Calculated properties

Mg₂SnSiN₄ (space group I4̄, no. 82)
functional: DFT (LDA)
theoretical energy gap: 2.00 eV

natisite-type Li₂TiGeO₅, P = 15 GPa
functional: DFT (LDA)
theoretical minimum direct band gap: 4.079 eV

SnSiTe (space group P4/nmm, no. 129), +2.4% isotropic strain within the (001) plane
functional: rVV10
mean density of states in a window of roughly ±0.2 eV centred on EF: 0.498 states/eV per atom
half-trace of the in-plane stress tensor (compression negative): 2.061 GPa

SrAl₂TiO₆ (strontium aluminum titanium oxide) (space group R32, no. 155)
functional: AM05
remark: doubtful: it includes the strain energy of another functional's geometry
formation enthalpy: -2.88 eV atom⁻¹

InGa3AlP5 (space group R3m), +2.25% biaxial strain in the (0001) plane
functional: DFT (r2SCAN)
electron effective mass m*: 0.19 mₑ

Ga₃PAs₂ (space group P3m1, no. 156)
functional: DFT-PBEsol
lattice parameter along the a axis: 3.936 angstrom
cell length c: 19.47 angstrom
density ρ: 4.958 g/cm3
mean nearest-neighbour (NN) spacing: 2.401 angstrom
shortest bond length from Ga to its first coordination sphere: 2.366 angstrom
maximum distance from Ga to its first-shell neighbors: 2.459 angstrom

Hf₂ZrNiSi₄ (hafnium zirconium nickel silicide) (space group Pm, no. 6)
functional: MACE-MPA-0 (machine-learned potential)
V/N: 16.2 Å³/atom

orthorhombic chromium monoboride, +0.8% isotropic strain within the (001) plane
functional: SevenNet-l3i5 (machine-learned potential)
strain energy: 1.555 meV per atom
half-trace of the in-plane stress tensor (compression negative): 3.693 GPa

HfSiGe₂ (space group P3m1, no. 156)
functional: PET-OMat-S (machine-learned potential)
formation enthalpy: 0.31 eV atom⁻¹

SiPb (space group I4̄m2, no. 119)
functional: DFT-PBEsol
density ρ: 8.380 g/cm3
mean nearest-neighbour (NN) spacing: 2.853 angstrom
lattice parameter along the a axis: 5.494 angstrom
cell length c: 3.089 angstrom
Pb-site bond length averaged over the 6 nearest neighbours: 2.932 angstrom

ZnHfO₃ (zinc hafnium oxide) (space group R3c, no. 161), -1% isotropic strain within the (112̄0) plane
functional: DFT-PBE
lattice parameter along the a axis: 5.300 angstrom
cell length c: 14.32 angstrom
density ρ: 8.275 g/cm3
mean nearest-neighbour (NN) spacing: 2.014 angstrom
shortest bond length from Hf to its first coordination sphere: 2.052 angstrom
maximum distance from Hf to its first-shell neighbors: 2.135 angstrom

AgAu₇ intermetallic (space group Fm3̄m, no. 225)
functional: PET-OMat-S (machine-learned potential)
formation enthalpy: -0.03 eV atom⁻¹

WGeSi (space group I4mm, no. 107)
functional: PET-OMat-S (machine-learned potential)
V/N: 14.5 Å³/atom

GaAlAsSb (space group Pmm2, no. 25), constrained to the GaAlPSb lattice
functional: MACE-MPA-0 (machine-learned potential)
softest optical mode frequency at q = 0 (negative if unstable): 63.46 1/cm

GaAlN2 (space group P3m1), -2.4% biaxial strain in the (11-20) plane
functional: DFT-PBE
V/N: 10.8 Å³/atom

Ni₂NCl (space group P4̄m2, no. 115)
functional: DFT-PBEsol
remark: doubtful
mean density of states in a window of roughly ±0.2 eV centred on EF: 0.498 states/eV per atom

Na₂Li₂TeSe₃ (space group P3m1, no. 156), P = 0.5 GPa
functional: PET-MAD-S 1.6 (machine-learned potential)
V/N: 23.3 Å³/atom

Ta₂O₅ (tantalum pentoxide) (space group Cmmm, no. 65)
functional: DFT-PBEsol
V/N: 13.8 Å³/atom
observed: Ta2O5 (Pmmm): volume = 12.73 Å³/atom (diffraction)

double perovskite Ba₂YBiO₆ (space group Fm3̄m, no. 225), P = 2.5 GPa
functional: hybrid DFT (HSE06)
theoretical minimum direct band gap: 4.062 eV

MnPt₄Ni₃ intermetallic (space group P4mm, no. 99)
functional: DFT (LDA)
theoretical energy gap: 0.00 eV

L10 CoPt (space group P4/mmm), at 1.5 GPa
functional: DFT-PBEsol
lattice parameter along the a axis: 2.653 angstrom
cell length c: 3.649 angstrom
density ρ: 16.43 g/cm3
mean nearest-neighbour (NN) spacing: 2.617 angstrom
shortest bond length from Pt to its first coordination sphere: 2.617 angstrom
maximum distance from Pt to its first-shell neighbors: 2.653 angstrom
observed: CoPt (P4/mmm) at ambient pressure: a = 2.691, c = 3.684 Å (diffraction); CoPt (phase not stated) at ambient pressure: density = 15.7 g/cm³ (X-ray density)

Mg₃ZnO₄ (magnesium zinc oxide) (space group Cmmm, no. 65)
functional: DFT-PBE
electron effective mass m*: 0.30 mₑ

Al₃PAs₂ (space group Imm2, no. 44), uniaxial strain ∥ [100]: +2%
functional: DFT-PBE
ε(0): 11.3

PdNiGeSi (space group P4mm), -1.6% biaxial strain in the (100) plane
functional: PET-OMat-S (machine-learned potential)
V/N: 13.8 Å³/atom